DFT results

Task: estimate the HSE06 hybrid DFT result for Sr2TeSeV4O16 [#12] (remark: doubtful: it includes the strain energy of another functional's geometry).
Answer: energy relative to the composition-weighted average of SrTeV2O8 and SrSeV2O8 in their C2/m forms 2.878 meV/atom

Experiment gives SnS (orthorhombic (GeS-type, Pnma)) an electron affinity of 3.78 eV ((100) face, photoemission plus optical absorption).
Q: What does r2SCAN+rVV10 give for a SnS(100) slab [#87] (5.5 Å thin film)?
A: The electron affinity χ is 3.80 eV.

Q: What does r2SCAN+SOC give for La5SnTe4 [I4/m]?
A: The computed E_gap is 0.00 eV.

Q: What does r2SCAN meta-GGA give for a VBiO4(100) slab [#5] (12.6 Å thin film)?
A: The average nearest-neighbor distance ⟨dNN⟩ is 1.771 Å, the geometric slab thickness excluding atomic radii is 11.94 Å and the shortest nearest-neighbor distance is 1.614 Å.